Computed values

r²SCAN+rVV10 with independent particles and HSE06's gap gives Cs2SiAs2 [Ibam, no. 72] an electronic contribution to the relative permittivity at the independent-particle level of 6.02, a polarization anisotropy of the absorption onset of 0.26 eV, a theoretical maximum solar cell efficiency for a film 500 nm thick of 12.4 % and an optical absorption coefficient α at 589 nm of 0.00 per μm. r²SCAN+rVV10 with independent particles and HSE06's gap gives InOBr [Pmmn] an electronic contribution to the relative permittivity at the independent-particle level of 3.87, an Abbe no. of 23.3, a polarization anisotropy of the absorption onset of 0.27 eV, a theoretical maximum solar cell efficiency for a film 500 nm thick of 0.9 % and an optical absorption coefficient α at 589 nm of 0.00 per μm. r²SCAN with independent particles and vdW-DF3-opt2's gap predicts that β-tin monosulfide has an electronic contribution to the relative permittivity at the independent-particle level of 18.96 and a polarization anisotropy of the absorption onset of 0.48 eV. As measured, SnS (Pnma) has an electronic permittivity of 14 (single crystal, along c, 300 K, oscillator fit to polarised far-infrared reflectivity). r²SCAN+D4 with independent particles and r²SCAN+D4's gap predicts that GeSb3Te5I [R3m, no. 160] has an electronic contribution to the relative permittivity at the independent-particle level of 31.11 and a polarization anisotropy of the absorption onset of 0.03 eV. r²SCAN with independent particles and HSE06's gap predicts that RbNaBr6 [P2/m] has an electronic contribution to the relative permittivity at the independent-particle level of 4.04, an Abbe no. of 8.2, a polarization anisotropy of the absorption onset of 0.29 eV, a theoretical maximum solar cell efficiency for a film 500 nm thick of 2.5 % and an optical absorption coefficient α at 589 nm of 0.00 per μm. r²SCAN with independent particles and HSE06's gap predicts that Li3NbS4 [I-42m, no. 121] has an electronic contribution to the relative permittivity at the independent-particle level of 4.92, an Abbe no. of 10.8, a polarization anisotropy of the absorption onset of 0.00 eV, a theoretical maximum solar cell efficiency for a film 500 nm thick of 0.9 % and an optical absorption coefficient α at 589 nm of 0.00 per μm. r²SCAN+rVV10 with independent particles and r²SCAN+rVV10's gap predicts that K2AuSb [Cmcm, no. 63] has an electronic contribution to the relative permittivity at the independent-particle level of 8.23 and a polarization anisotropy of the absorption onset of 0.61 eV. an independent-particle absorption spectrum (r²SCAN, shifted to HSE06's gap) gives ordered In0.5Ga0.5Te [R3m, no. 160] an electronic contribution to the relative permittivity at the independent-particle level of 10.53, a polarization anisotropy of the absorption onset of 0.90 eV and a calculated absorption onset relative to the band gap of 0.38 eV.